{"formula": "TiRu", "sg": "#123", "xc": "optB88-vdW", "formation energy [eV/atom]": -0.78, "observed": "TiRu (Pm-3m): formation enthalpy = -154 kJ/mol (by calorimetry)"}
{"formula": "SrMgAl2Ge2", "sg": "P-3m1", "xc": "DFT-PBEsol", "volume [Å³/atom]": 21.0}
{"formula": "InAl4P4As", "sg": "R3m", "xc": "PET-MAD-S 1.6+D3(BJ) (machine-learned potential)", "elastic constant C44 [GPa]": 36.51, "Poisson's ratio (Hill average)": 0.269, "Vickers hardness (empirical estimate) [GPa]": 6.253, "longitudinal speed of sound in a polycrystal [km/s]": 6.372, "transverse speed of sound in a polycrystal [km/s]": 3.581, "elastic Debye temperature [K]": 425.5}
{"formula": "ZrTa2Ru3", "sg": "#123", "xc": "WC", "density of states within about 0.2 eV of the Fermi level [states/eV per atom]": 0.840}
{"formula": "cubic Mn2FeGa", "case": "-3% biaxial strain in the (001) plane, other dimensions held", "xc": "PBEsol+SOC", "remark": "doubtful", "computed band gap [eV]": 0.00}
{"formula": "KTaO3 (KTO)", "sg": "#148", "xc": "DFT (r2SCAN)", "remark": "without LO-TO splitting", "highest zone-center phonon frequency [cm-1]": 791, "observed": "KTaO3 (phase not stated): highest zone-centre phonon = 829 cm⁻¹ (2 K, LO4 mode, normalized to zero stress, stress-induced Raman)"}
{"formula": "ScIrCoIn", "sg": "#216", "xc": "PBEsol+DMFT", "largest lasting moment of a d shell in the paramagnet [μB]": 0.315, "largest instantaneous moment of a d shell [μB]": 1.462, "mass enhancement of the quasiparticles": 1.621}
{"formula": "Ba2AgCu", "sg": "R3m", "xc": "PBEsol+D3(BJ)", "density of states within about 0.2 eV of the Fermi level [states/eV per atom]": 0.685, "mean Fermi velocity [10⁵ m/s]": 3.635}
{"formula": "Ta8In", "sg": "#139", "xc": "AM05", "density of states within about 0.2 eV of the Fermi level [states/eV per atom]": 0.984}
{"formula": "Ir2NiCuAl4", "sg": "#65", "xc": "MACE-MPA-0 (machine-learned potential)", "bulk modulus [GPa]": 193}
{"formula": "zircon-type hafnium silicate", "case": "+1% biaxial strain in the (001) plane", "xc": "DFT (r2SCAN)", "static dielectric constant": 11.8, "observed": "unstrained HfSiO4 (I41/amd): static permittivity = 9.71 (powder, LCR meter at 1 MHz)"}
{"formula": "chalcopyrite silver gallium telluride", "case": "+1.5% biaxial strain in the (110) plane", "xc": "DFT-PBEsol", "volume [Å³/atom]": 30.3, "observed": "unstrained AgGaTe2 (I-42d): volume = 29.51 Å³/atom (diffraction)"}
{"formula": "Cu3InFe2S6", "sg": "C2", "xc": "PBEsol+DMFT", "remark": "not the ground state", "largest lasting moment of a d shell in the paramagnet [μB]": 2.878, "largest instantaneous moment of a d shell [μB]": 3.064}
{"formula": "La2CdSi2", "sg": "Immm", "xc": "hybrid DFT (HSE06)", "computed band gap [eV]": 0.00}
{"formula": "ZrAuZn4", "sg": "#191", "xc": "SevenNet-0 (machine-learned potential)", "formation energy [eV/atom]": -0.30}
{"formula": "Ir2Ga3", "sg": "P-3m1", "xc": "PET-OMat-S (machine-learned potential)", "formation energy [eV/atom]": -0.38}